First-principles data

1. As1 Cu2 K4 Sb1 (Amm2), -2% uniaxial strain along [100]: mTASK calculated Eg 2.14 eV
2. Hf1 Pt1 S8 Sn2 (P3m1), +1.2% biaxial strain in the (0001) plane: HSE calculated Eg 1.50 eV
3. Ge5 Nb2 Si1 Ta1 (C2), -2.4% biaxial strain in the (001) plane: r²SCAN calculated Eg 0.00 eV
4. Ge6 Se5 (C2/m): HSE calculated Eg 0.00 eV
5. calcium orthostannate (Fddd): r²SCAN calculated Eg 2.97 eV [expt.: Ca2SnO4 (Pbam): band gap 5.05 eV]
6. Hg3 S6 Se2 Zn5 (P3m1): EV93 calculated Eg 0.44 eV
7. C6H8Al2O4 (P-1), -1% uniaxial strain along [001]: evGW@r²SCAN calculated Eg 5.57 eV
8. Ca2 Ni1 O4 (I4/mmm), spins alternating (101) planes: r²SCAN calculated Eg 0.00 eV
9. Ba2 Ge1 O6 Ti1 (P4/mmm), on the lattice of Ba2ZrGeO6: HSE12s calculated Eg 3.13 eV
10. As3 P1 S2 Te4 (Cm): r²SCAN-L calculated Eg 0.47 eV
11. carbon dioxide (P42/mnm), started as P42/mnm: evGW0@r²SCAN calculated Eg 11.00 eV
12. Ni4In3Sn2Sb (P3m1), on the lattice of Pd4In3Sn2Sb: DFT-LDA calculated Eg 0.00 eV
13. Hf3VCo2Ge3 (Amm2): GGA-PBEsol calculated Eg 0.00 eV
14. Al1 As1 In3 P3 (Pm), on the lattice of In3AlP3Sb: HSE calculated Eg 1.03 eV
15. TiPt3Al5 (Imm2): WC calculated Eg 0.00 eV
16. Ag1 La1 Si1 Zn2 (Imm2): mBEEF calculated Eg 0.00 eV
17. Cl6 K1 Ni1 Rh1 (P312): r²SCAN calculated Eg 2.23 eV
18. barium zincate (P4/nmm): GGA-PBEsol calculated Eg 1.99 eV
19. As2 La1 Mg2 (P-3m1), +3% biaxial strain in the (0001) plane: HSE calculated Eg 0.00 eV
20. Hg1 S1 Sn1 Te1 (P2/m), on the lattice of PbSnSTe: HSE calculated Eg 0.00 eV
21. Hg2 Mg1 S6 Zn3 (Pmm2), at 2 GPa: HSE calculated Eg 2.08 eV
22. Ge1 Se2 Sn1 (R-3m), +3% uniaxial strain along [11-20], other dimensions held: DFT-LDA calculated Eg 0.00 eV
23. Hf1 Se3 Te1 V1 (Pm), on the lattice of HfTaSe3Te: HSE calculated Eg 0.00 eV
24. Cu2 Ni1 Rh3 (P4mm): r²SCAN-L calculated Eg 0.00 eV
25. Pr1 Rb1 Te2 (R-3m): mBEEF calculated Eg 0.00 eV
26. As4 In5 P1 (I4/mmm): HSE calculated Eg 0.00 eV
27. C4H8N3O4P (P1), at 3 GPa: HSE06+D3 calculated Eg 4.50 eV
28. zirconium dodecaboride (Fm-3m): LDA+SOC calculated Eg 0.00 eV [expt.: band gap 0 eV (a metal, no gap)]
29. Mo3Sn2S3Se7 (P3m1): r²SCAN+rVV10 calculated Eg 0.00 eV
30. As1 Ga1 In1 P1 (Pmm2): HSE calculated Eg 1.14 eV
31. Sb1 Te1 U1 (I4/mmm): PBEsol+SOC calculated Eg 0.00 eV [expt.: Sb1 Te1 U1 (P4/nmm): band gap 0 eV (a metal, no gap)]
32. Al4 Cu1 O8 Zn1 (F-43m), at 4 GPa: GGA-PBEsol calculated Eg 0.00 eV